We ran LDA on AgIn3 (I4/mmm) (+2% biaxial strain in the (001) plane) and found that its mean atomic volume is 22.3 Å³ per atom.

When monoclinic ZrTi₃Si₄ (zirconium titanium silicide) (Pm, no. 6) (biaxial ε_∥ = -0.5%, (001) plane) is calculated with r²SCAN, the mean atomic volume is 15.4 Å³ per atom.

We ran SevenNet-0 (machine-learned potential) on tetragonal Ti₂V₂Mn₂FeCo (P4mm, no. 99) (uniaxial [001] strain of -2%) and found that its mean atomic volume is 12.3 Å³ per atom.

When In2AlPAs2 (Cm) (at 3 GPa) is calculated with PET-OMat-S (machine-learned potential), the mean atomic volume is 25.1 Å³ per atom.

When gahnite (ZnAl₂O₄) (uniaxial [111] strain of +0.75%) is calculated with PBEsol, the mean atomic volume is 9.6 Å³ per atom. Experiment gives unstrained ZnAl2O4 (Fd-3m) a volume of 9.44 Å³/atom (diffraction).

We ran rVV10 on CdCl2-type CoCl₂ (uniaxial [11-20] strain of -0.8%) and found that its mean atomic volume is 20.7 Å³ per atom. As measured, unstrained CoCl2 (R-3m) has a volume of 21.09 Å³/atom (diffraction).

We ran PBEsol on MgAl3B8 (Pmmm) and found that its mean atomic volume is 8.6 Å³ per atom.

We ran SevenNet-0 (machine-learned potential) on tetragonal HfSnSiGeO₈ (I-4m2, no. 119) and found that its mean atomic volume is 11.5 Å³ per atom.

When monoclinic ScAlO₃ (scandium aluminum oxide) (Cm, no. 8) (biaxial ε_∥ = -1.5%, (100) plane) is calculated with PBEsol, the mean atomic volume is 11.0 Å³ per atom. In experiments on unstrained ScAlO3 (Pnma), the volume is 9.30 Å³/atom (283 K, diffraction).

We ran PET-OMat-S (machine-learned potential) on vacancy-ordered double perovskite Rb₂PtBr₆ and found that its mean atomic volume is 34.5 Å³ per atom.

When orthorhombic TiO₂ (titanium oxide) (Pnma, no. 62) is calculated with r²SCAN, the mean atomic volume is 16.4 Å³ per atom. When TiO2 (P42/mnm) is measured, the volume is 10.39 Å³/atom (300 K, diffraction).

We ran MACE-MPA-0 (machine-learned potential) on SrNb3S6 (R3m) and found that its mean atomic volume is 20.0 Å³ per atom.